Computed values

[PBE+U] Li₃Co₄SnO₈ (C2/m): E_form = -1.71 eV/atom
[PBE+D3] InGaO₃ (Cm), -2.4% [010] uniaxial strain: calculated E_g (direct) = 1.231 eV [measured: unstrained InGaO3 (β-Ga2O3 type, C2/m): band gap = 3.3 eV (approximate)]
[r²SCAN] SnBiGaTe4, sheet, on the lattice of SnBiSbTe4 (remark: doubtful): work function φ = 4.86 eV
[PET-OMat-S (machine-learned potential)] HfWZr₂Si₄ (Pm) (remark: without LO-TO splitting): ω_max(Γ) = 406 cm-1
[PBE+D3(BJ)] LaInTe3 (P3m1) (remark: doubtful): mean clamped-ion dielectric constant = 12.26, direction-averaged n(0) = 3.502
[r²SCAN] In₃Se₂S, 2D form: electron affinity χ = 4.45 eV
[DFT-LDA] TiSnS2Se2, sheet, on the lattice of HfSnS2Se2: average distance from each atom to its closest neighbor = 2.495 angstrom, z_max − z_min of the atomic positions = 3.080 angstrom, average Ti-site bond length (6 nearest neighbors) = 2.517 angstrom
[r²SCAN] TaN (P-62m): volume = 11.4 Å³/atom [measured: volume = 11.34 Å³/atom (diffraction)]
[r²SCAN] MgZnO2 (P-4m2), -2.4% biaxial strain in the (110) plane: volume = 11.6 Å³/atom
[GGA-PBEsol] Ta₂Nb₄C₃ (Cm): volume = 13.7 Å³/atom
[PET-MAD-S 1.6 (machine-learned potential)] Cu₂PbGeSe₄ (I4̄) (remark: without LO-TO splitting): ω_max(Γ) = 232 cm-1
[PBE+D3] ordered CuIn₀.₅Al₀.₅Te₂ (I4̄): lowest Γ-point phonon frequency excluding acoustic modes (imaginary reported as negative) = 24.26 cm-1
[SevenNet-l3i5 (machine-learned potential)] rutile SnO₂, under uniaxial strain of +1.5% in the [100] direction, other dimensions fixed (remark: without LO-TO splitting): ω_max(Γ) = 706 cm-1 [measured: unstrained SnO2 (rutile, P42/mnm): highest zone-centre phonon = 779.2 cm⁻¹ (powder, Raman)]
[HSE06+D3(BJ)] In₅AlN₆ (P3m1): calculated E_g (direct) = 0.771 eV
[GFN1-xTB (tight binding)] Co₃PtSi₄ (R3) (remark: without LO-TO splitting): ω_max(Γ) = 391 cm-1
[GGA-PBEsol] NiPdSi₂ (P2₁), at 4 gigapascals: unit-cell parameter a = 4.453 angstrom, b-axis lattice constant = 4.828 angstrom, lattice constant c = 4.601 angstrom, D_calc = 7.437 g/cc, average distance from each atom to its closest neighbor = 2.387 angstrom, minimum distance from Ni to its nearest neighbors = 2.380 angstrom
[MACE-MPA-0 (machine-learned potential)] Ga₃Al₂As₃Bi₂ (R3m): volume = 27.6 Å³/atom
[PW91] Ag₂PtNi (P3m1) (remark: doubtful: it includes the strain energy of another functional's geometry): E_form = 0.08 eV/atom
[SCAN] NbV (Pm3̄m): volume = 15.5 Å³/atom
[GGA-PBE] Ba₂TiSnO₆ (P4/mmm), ε_biax = +0.75% in the (001) plane: unit-cell parameter a = 5.846 angstrom, lattice constant c = 4.104 angstrom, D_calc = 6.359 g/cc, average distance from each atom to its closest neighbor = 2.203 angstrom, minimum distance from Sn to its nearest neighbors = 2.052 angstrom, maximum distance from Sn to its first-shell neighbors = 2.124 angstrom
[GGA-PBEsol] ordered ZnS₀.₅Se₀.₅ (P3m1): E_form = -0.73 eV/atom
[DFT-LDA] ordered W₀.₂₅Mo₀.₇₅Se₂ (Imm2) (remark: doubtful): m_e* = 0.52 m0
[revPBE+U] ordered Cd₀.₅Mg₀.₅Te (P3m1), at 1.5 gigapascals: volume = 34.9 Å³/atom
[PET-MAD-S 1.6+D3(BJ) (machine-learned potential)] rock salt SrSe: volume = 30.3 Å³/atom [measured: volume = 30.23 Å³/atom (diffraction)]
[SevenNet-0 (machine-learned potential)] Hf3Nb2N5 (R-3m): E_form = -1.47 eV/atom
[PBE+D3(BJ)] Bi₂Se₃ (Pnma), ε_biax = -2.4% in the (010) plane: volume = 26.6 Å³/atom [measured: unstrained Bi2Se3 (Pnma): volume = 28.11 Å³/atom (diffraction)]
[r²SCAN] gaspéite (NiCO₃), ε_biax = -0.5% in the (0001) plane: unit-cell parameter a = 4.574 angstrom, lattice constant c = 14.69 angstrom, D_calc = 4.443 g/cc, average distance from each atom to its closest neighbor = 1.443 angstrom, minimum distance from C to its nearest neighbors = 1.289 angstrom, maximum distance from C to its first-shell neighbors = 1.289 angstrom [measured: unstrained NiCO3 (R-3c): density = 4.39 g/cm³ (anhydrous); unstrained NiCO3 (calcite type, R-3c): a = 4.598, c = 14.723 Å (299 K, X-ray diffraction)]
[PBE+D3(BJ)] ScSb₃Se₃Te₃ (R3m): E_form = -0.46 eV/atom
[GGA-PBEsol] ordered LiTa₀.₅Nb₀.₅O₃ (C2), (100) in-plane biaxial strain of +1%, no out-of-plane cell relaxation: average distance from each atom to its closest neighbor = 1.976 angstrom, minimum distance from Ta to its nearest neighbors = 1.959 angstrom, maximum distance from Ta to its first-shell neighbors = 2.037 angstrom
[DFT-LDA] 1T-TiSe₂ (P3̄m1), ε_biax = -2.4% in the (0001) plane (remark: without LO-TO splitting): ω_max(Γ) = 328 cm-1
[GGA-PBEsol] ordered Ba₀.₅Sr₀.₅HfO₃ (Fm3̄m) (remark: doubtful): E_form = -3.46 eV/atom
[SevenNet-l3i5 (machine-learned potential)] ZnMn2Te3 (P-3m1) (remark: doubtful: it relaxed to a cell whose proportions differ from the given one's by over 8%): Voigt–Reuss–Hill shear modulus = 10.25 GPa, aggregate Young's modulus Y (VRH) = 28.54 GPa, stiffness matrix element C11 = 70.04 GPa, stiffness matrix element C12 = 42.41 GPa, stiffness matrix element C13 = 34.43 GPa, stiffness matrix element C33 = 48.73 GPa